compound  symmetry  case  functional  result  lab value
Pb2O3  P2_1/c  compare: mixture  PBEsol  volume calculated with the PBEsol functional 15.43 Å³ per atom; PBEsol formation energy -1.000 eV per atom  volume 15.28 Å³/atom (diffraction), formation enthalpy -491.7 kJ/mol (298 K)
Zr4CuP  P4/mcc  compare: mixture  PBEsol  volume calculated with the PBEsol functional 18.23 Å³ per atom; PBEsol formation energy -0.628 eV per atom  -
CaAl2O4  P2_1  compare: structure  PBEsol  volume calculated with the PBEsol functional 12.74 Å³ per atom; PBEsol formation energy -3.075 eV per atom  CaAl2O4 (P21/c): volume 12.73 Å³/atom (diffraction), formation enthalpy -2326.3 kJ/mol (298.15 K)
Ti3Co20B6  Fm-3m  compare: mixture  PBEsol  volume calculated with the PBEsol functional 9.57 Å³ per atom; PBEsol formation energy -0.391 eV per atom; maximum local magnetic moment (PBEsol) 1.02 μ_B  -